Computed values

A sheet of WTe2 was studied in LAK, where its calculated energy gap equals 1.10 eV. Within AM05, trigonal Al2 Lu1 O6 Y1 (P-3m1) is found to have a calculated energy gap of 3.55 eV. Within DFT (LDA), aluminum bismuth oxide (AlBiO$_4$) (P3$_1$21) is found to have a calculated energy gap of 1.10 eV. Within GW (G0W0@PBE), GeSiS4 (I-4) (-1.5% uniaxial strain along [001]) is found to have a calculated energy gap of 3.86 eV. sodium lanthanum titanium oxide (NaLaTi$_2$O$_6$) (Amm2) (-2.4% biaxial strain in the (010) plane) was studied in DFT-PBE, where its calculated energy gap equals 1.87 eV. Within PBE0@PBE, beryllium zinc telluride (BeZn$_3$Te$_4$) (Cm) (+3% uniaxial strain along [001], other dimensions held) is found to have a calculated energy gap of 2.91 eV. Cu$_3$Si$_4$O$_{12}$ (Im-3) was studied in DFT-HSE06, where its calculated energy gap equals 0.00 eV. Tl$_3$PBr$_6$ (Fm-3m) was studied in DFT-r2SCAN, where its calculated energy gap equals 0.82 eV. Within HSE03, Na$_2$Sr$_2$CS (P-6) is found to have a calculated energy gap of 0.43 eV. GeSc$_2$Se$_2$Te$_2$ (I-4m2) was studied in revPBE, where its calculated energy gap equals 0.23 eV. Within GW (G0W0@PBE), NaCl-type KI is found to have a calculated energy gap of 5.99 eV. In experiments on it, the band gap is 6.2 eV (B1 (NaCl-type)). Na5AgF6 (P2/m) was studied in DFT-PBE, where its calculated energy gap equals 2.45 eV. Within HSE06@PBE, 2H-WS$_2$ (P6$_3$/mmc) (-1.5% biaxial strain in the (0001) plane) is found to have a calculated energy gap of 1.52 eV. Experiment gives unstrained WS2 (P63/mmc) a band gap of 1.35 eV (indirect, bulk). Within B3LYP, hexagonal CdTe is found to have a calculated energy gap of 1.89 eV. When CdTe (P63mc) is measured, the band gap is 1.47 eV (film, UV-Vis absorption). CSi$_3$ (P3m1) (+2.4% biaxial strain in the (0001) plane, other dimensions held) was studied in DFT-PBE, where its calculated energy gap equals 0.00 eV. the Ta-Mo compound TaMo (Pm-3m) (+1.8% shear strain between [001] and [110]) was studied in rSCAN, where its calculated energy gap equals 0.00 eV.